| Compound | Symmetry | System | observed | Functional | Remark | Calculated optical band gap [eV] |
|---|---|---|---|---|---|---|
| tetragonal Cs5P5Se12 | P-4 | structure from r2SCAN with the rVV10 vdW correction | optical gap 2.17 eV (approximate, absorption edge) | r²SCAN+rVV10 with independent particles and HSE06's gap, where absorption reaches 1 per μm | by direct transitions alone, 0.30 eV above the indirect gap | 2.51 |
| trigonal Rb3Sb2Br9 | P-3m1 | structure from r2SCAN with the rVV10 vdW correction | optical gap 2.48 eV | r²SCAN+rVV10 with independent particles and HSE06's gap, where absorption reaches 1 per μm | - | 2.37 |
| tetragonal BiOBr | P4/nmm | structure from r2SCAN with the rVV10 vdW correction | optical gap 2.63 eV (powder, undoped solvothermal microspheres) | r²SCAN+rVV10 with independent particles and HSE06's gap, where absorption reaches 1 per μm | by direct transitions alone, 0.76 eV above the indirect gap | 3.80 |
| CdSc2S4 thiospinel | - | r2SCAN-optimized structure | band gap 2.3 eV (spinel) | r²SCAN with independent particles and HSE06's gap, where absorption reaches 1 per μm | - | 2.16 |
| chalcopyrite CdGeAs2 | - | structure from r2SCAN with the rVV10 vdW correction | band gap 0.54 eV (chalcopyrite) | r²SCAN+rVV10 with independent particles and r²SCAN+rVV10's gap, where absorption reaches 1 per μm | - | 0.52 |
| rock-salt PbSe | Fm-3m | structure from r2SCAN with the rVV10 vdW correction | band gap 0.27 eV (powder, diffuse reflectance) | r²SCAN+rVV10 with independent particles and HSE06's gap, where absorption reaches 1 per μm | - | 0.94 |
| alpha-CsCl | - | structure from r2SCAN with the rVV10 vdW correction | band gap 8.3 eV (CsCl type, mostly low-temperature values) | r²SCAN+rVV10 with independent particles and HSE06's gap, where absorption reaches 1 per μm | - | 6.68 |
| CdI2-type GeI2 | P-3m1 | on the r2SCAN+rVV10 structure | band gap 2.59 eV (optical measurement) | r²SCAN+rVV10 with independent particles and HSE06's gap, where absorption reaches 1 per μm | - | 2.78 |
| orthorhombic TlPbI3 | Cmcm | structure from r2SCAN with the rVV10 vdW correction | band gap 2.3 eV (indirect) | r²SCAN+rVV10 with independent particles and HSE06's gap, where absorption reaches 1 per μm | - | 3.11 |
| HoCoO3 | Pnma | on the r2SCAN+U structure | - | r²SCAN+U with independent particles and HSE06's gap, where absorption reaches 1 per μm | 4f levels left out | 3.30 |
| tetragonal PbTiO3 | P4mm | r2SCAN-optimized structure | - | r²SCAN with independent particles and HSE06's gap, where absorption reaches 1 per μm | by direct transitions alone, 0.97 eV above the indirect gap | 4.03 |
| rhombohedral CsGeCl3 | - | structure from r2SCAN with the rVV10 vdW correction | - | r²SCAN+rVV10 with independent particles and HSE06's gap, where absorption reaches 1 per μm | - | 2.46 |
| alpha-SnS | Pnma | structure from r2SCAN with the rVV10 vdW correction | band gap 1.01 eV (powder, diffuse reflectance spectroscopy) | r²SCAN+rVV10 with independent particles and G0W0's gap, where absorption reaches 1 per μm | by direct transitions alone, 0.37 eV above the indirect gap | 1.75 |
| hexagonal Cs3As | P63cm | structure from r2SCAN with the rVV10 vdW correction | - | G0W0 and the Wannier-Mott model, for the lowest exciton, which may be dark or indirect | with the binding by the Wannier–Mott model | 0.73 |
| Na6Si3OS8 | P21/c | on the r2SCAN structure | Na6Si3OS8 (monoclinic): band gap 3.57 eV | r²SCAN with independent particles and HSE06's gap, where absorption reaches 1 per μm | by direct transitions alone, 0.28 eV above the indirect gap | 4.87 |
| trigonal FeBr2 | P-3m1 | r2SCAN+U+rVV10 relaxed structure | - | r²SCAN+U+rVV10 with independent particles and HSE06's gap, where absorption reaches 1 per μm | by direct transitions alone, 0.16 eV above the indirect gap | 3.15 |
| zinc-blende ZnSe | F-43m | on the r2SCAN structure | band gap 2.58 eV (298 K, direct) | r²SCAN with independent particles and HSE06's gap, where absorption reaches 1 per μm | - | 2.44 |
| double perovskite Ba2ZnWO6 | - | r2SCAN-optimized structure | - | r²SCAN with independent particles and HSE06's gap, where absorption reaches 1 per μm | by direct transitions alone, 0.25 eV above the indirect gap | 4.76 |
| hexagonal K2ReH9 | P-62m | r2SCAN-optimized structure | - | r²SCAN with independent particles and HSE06's gap, where absorption reaches 1 per μm | by direct transitions alone, 0.09 eV above the indirect gap | 6.54 |
| cubic CeO2 | - | r2SCAN-optimized structure | optical gap 3.25 eV (from O 2p to Ce 4f states, at an unstated temperature, by diffuse reflectance) | r²SCAN with spin-orbit coupling, by independent particles and with the shift to HSE06's gap, where absorption reaches 1 per μm | by direct transitions alone, 0.15 eV above the indirect gap | 3.60 |
| CdCl2-type CoCl2 | R-3m | on the r2SCAN+U+rVV10 structure | optical gap 3.35 eV (single crystal, charge-transfer absorption edge) | r²SCAN+U+rVV10 with independent particles and HSE06's gap, where absorption reaches 1 per μm | - | 4.54 |
| rock-salt BaS | - | structure from r2SCAN with the rVV10 vdW correction | band gap 4.0 eV | r²SCAN+rVV10 with independent particles and HSE06's gap, where absorption reaches 1 per μm | by direct transitions alone, 0.13 eV above the indirect gap | 3.25 |
| monoclinic KSi2P3 | C2/c | r2SCAN-optimized structure | - | r²SCAN with independent particles and HSE06's gap, where absorption reaches 1 per μm | by direct transitions alone, 0.81 eV above the indirect gap | 2.49 |
| Ba2ZrS4 | I4/mmm | on the r2SCAN+rVV10 structure | - | r²SCAN+rVV10 with independent particles and HSE06's gap, where absorption reaches 1 per μm | by direct transitions alone, 0.31 eV above the indirect gap | 1.67 |
| tetragonal Ba4Ga4SnSe12 | P-421c | structure from r2SCAN with the rVV10 vdW correction | band gap 2.16 eV (tetragonal) | r²SCAN+rVV10 with independent particles and HSE06's gap, where absorption reaches 1 per μm | - | 2.47 |
| 2H-MoSe2 | P63/mmc | on the r2SCAN+rVV10 structure | band gap 1.06 eV (single crystal, indirect, photocurrent spectroscopy) | G0W0 and the Wannier-Mott model, for the lowest exciton, which may be dark or indirect | estimated for the indirect exciton, with the direct one at 1.72 eV, and with the binding by the Wannier–Mott model | 1.24 |
| orthorhombic Cu2MgSiS4 | Pmn21 | r2SCAN-optimized structure | band gap 3.2 eV (powder, UV/Vis/NIR diffuse reflectance) | r²SCAN with independent particles and HSE06's gap, where absorption reaches 1 per μm | - | 3.32 |
| cassiterite (SnO2) | - | r2SCAN-optimized structure | band gap 3.3 eV (powder, diffuse-reflectance absorption edge) | r²SCAN with independent particles and HSE06's gap, where absorption reaches 1 per μm | - | 3.62 |
| 3R-AgInO2 | - | r2SCAN-optimized structure | band gap 1.92 eV (α, delafossite) | G0W0 and the Wannier-Mott model, for the lowest exciton, which may be dark or indirect | estimated for the indirect exciton, with the direct one at 2.59 eV, and with the binding by the Wannier–Mott model | 1.70 |
| LaCuOTe | P4/nmm | on the r2SCAN structure | band gap 2.31 eV (293 K, optical absorption edge) | r²SCAN with independent particles and HSE06's gap, where absorption reaches 1 per μm | - | 2.40 |
| cubic PbF2 | Fm-3m | r2SCAN-optimized structure | band gap 5.0 eV (cubic) | r²SCAN with spin-orbit coupling, by independent particles and with the shift to HSE06's gap, where absorption reaches 1 per μm | by direct transitions alone, 0.13 eV above the indirect gap | 5.45 |
| tetragonal Ba3Zr2S7 | P42/mnm | structure from r2SCAN with the rVV10 vdW correction | band gap 1.28 eV (single crystal, 295 K, photoluminescence peak) | r²SCAN+rVV10 with independent particles and HSE06's gap, where absorption reaches 1 per μm | by direct transitions alone, 0.22 eV above the indirect gap | 1.79 |